Calculated properties

Q: What does HSE06 give for monoclinic SnO₂ (space group C2/m)?
A: The net magnetic moment is 0.00 μB per atom.

Task: estimate the PBE result for half-Heusler UNiSn.
Answer: volume 21.8 Å³ per atom
In experiments on it, the volume is 21.69 Å³/atom (diffraction).

Q: What does r²SCAN give for K2MgCdBr6 (space group P21/c)?
A: The density is 3.90 g/cm³, the energy above competing phases is 1 meV/atom and the cohesive energy is 2.89 eV/atom.

Task: estimate the r²SCAN result for tetragonal CsV₂Se₂F (space group P4/mmm).
Answer: largest atomic moment 2.08 μB, magnetisation 0.00 T and lead of parallel spins over the best other order -325 meV per magnetic atom

Task: estimate the r²SCAN+U result for Mg3MnO4 (space group Pm-3m).
Answer: density 4.05 g/cm³ and energy above competing phases 31 meV/atom

Task: estimate the r²SCAN result for hexagonal Ba₂RhZn₃ (space group P6₃/mmc).
Answer: formation energy -0.29 eV per atom

Task: estimate the r²SCAN result for rhombohedral NiFe₅O₆F₂ (space group R3̄m).
Answer: formation energy -1.65 eV per atom

Task: estimate the PBE result for hexagonal Li₄MgSi (space group P6/mmm).
Answer: formation energy -0.19 eV per atom